Pr2Ga2Ge in Immm, (010) surface
functional: r²SCAN
specific surface energy: 0.69 J/m^2

wurtz-kesterite SnZnLi2Se4
functional: r²SCAN
magnetic moment: 0.00 μ_B/atom

Na4IrO5 in I4
functional: r²SCAN
atomic volume: 12.2 Å^3/atom

Ga2Ge4O11 in P-1
functional: r2SCAN+rVV10
magnetic moment: 0.00 μ_B/atom

Sc5As2Se4 in C2/m, (10-1)-oriented surface
functional: r2SCAN+rVV10
specific surface energy: 0.68 J/m^2

tantalum digermanide in P6_222, (0001)-oriented surface
functional: r²SCAN
work function φ: 4.43 eV

CrBiTeO6 in P-31c
functional: r2SCAN with the gap of HSE06, with independent particles
optical constant k of the film at 365 nm: 0.00
index of refraction of the film at 365 nm: 2.33

europium thioaluminate in Cccm
functional: r²SCAN
atomic volume: 23.0 Å^3/atom

tetraphosphorus trisulfide in Pnma
functional: DD-r2SCANH
calculated band-gap energy: 3.88 eV

kesterite ZnCu2SiTe4
functional: HSE
calculated band-gap energy: 1.42 eV
observed: ZnCu2SiTe4 (tetragonal, I-42m): band gap = 1.47 eV

Ag3Li in I4/mmm
functional: r²SCAN
density ρ: 8.28 g/cm3
decomposition energy (negative if stable): -5 meV atom⁻¹
crystal binding energy relative to isolated atoms: 2.66 eV atom⁻¹
electronic DOS g(E_F): 0.27 per eV per atom

Al2MnSi in P4_2/mnm, (111)-oriented surface, non-spin-polarized
functional: r²SCAN
work function φ: 4.40 eV

Hf6CO2 in P-31m
functional: Eliashberg theory (on r2SCAN's linear response, with PBEsol's spin-orbit correction)
coherence length ξ of the defect-free superconductor from r2SCAN, with any correction for spin-orbit interaction: 26 nm
λ⟨ω²⟩ (r2SCAN, with any SOC correction): 560 meV²
ω_ln: 16.8 meV

NbTi7N8 in Fm-3m
functional: r2SCAN+rVV10
atomic volume: 9.6 Å^3/atom

indium monophosphide
functional: r2SCANh
calculated E_g^dir: 1.52 eV
calculated band gap with SOC: 1.49 eV
density ρ: 4.73 g/cm3
decomposition energy (negative if stable): -306 meV atom⁻¹
observed: band gap = 1.35 eV (cubic (-43m)), band gap = 1.3 eV (300 K), density = 4.79 g/cm³ (300 K)

magnesium aluminium oxide spinel in Fd-3m
functional: r²SCAN
atomic volume: 9.4 Å^3/atom
observed: volume = 9.42 Å³/atom (diffraction)